Computed values

| Formula | Space group | Case | Functional | Volume [A^3/atom] | expt. |
|---|---|---|---|---|---|
| Al4As2PSb | R3m | - | r2SCAN+D4 | 24 | - |
| Si3Sn7 | R3m | - | DFT-LDA | 29 | - |
| SrP3 | C2/m | - | hybrid DFT (HSE06) | 22 | - |
| Nb5Pd | Cmmm | +2% biaxial strain parallel to (010) | AM05 | 17 | - |
| Au4InLaZn | I-4m2 | - | HISS | 20 | - |
| La3SbTe2 | Immm | - | HISS+SOC | 34 | - |
| AlAsInSb | P222_1 | - | DFT (PBEsol) | 28 | - |
| NbPtTi2 | Fm-3m | - | OFR2 | 16 | - |
| As2AuGe | C2/m | under 20 GPa pressure | r2SCAN-L | 17 | - |
| As5Mn2P3 | P1 | - | r2SCANh | 17 | - |
| GeMo3 | P4/mmm | - | HISS | 15 | - |
| BaO4Sr3 | Pm-3m | +1% biaxial strain parallel to (001) | SevenNet-0 (machine-learned potential) | 19 | - |
| Zn5STe4 | Imm2 | - | DFT (r2SCAN) | 27 | - |
| AlN5Sc4 | I4/m | - | DFT (PBEsol) | 11 | - |
| MoRuTaV | P4mm | - | DFT (r2SCAN) | 15 | - |
| BaCl8Sr3 | Pm-3m | - | PET-MAD-S 1.6 (machine-learned potential) | 30 | - |
| CdIn6Y3Zn2 | C2/m | +1% uniaxial strain parallel to [010] | r2SCAN+D3(BJ)-ATM | 23 | - |
| CCaFLiO3 | P-6m2 | - | SevenNet-0 (machine-learned potential) | 13 | - |
| SnGeO4 | I41md | - | hybrid DFT (HSE06) | 11 | - |
| WReTeSe3 | Pmn21 | - | rev-vdW-DF2 | 22 | - |
| MgPt2In | I4/mmm | -1.5% biaxial strain in the (001) plane | DFT (r2SCAN) | 16 | - |
| NaRhSe2 | P-3m1 | - | PET-OMat-S (machine-learned potential) | 21 | - |
| beta-Y2Si2O7 | C2/m | - | DFT (r2SCAN) | 13 | volume = 12.91 Å³/atom (100 K, diffraction) |
| SeSr2Te | R3m | - | DFT-LDA | 32 | - |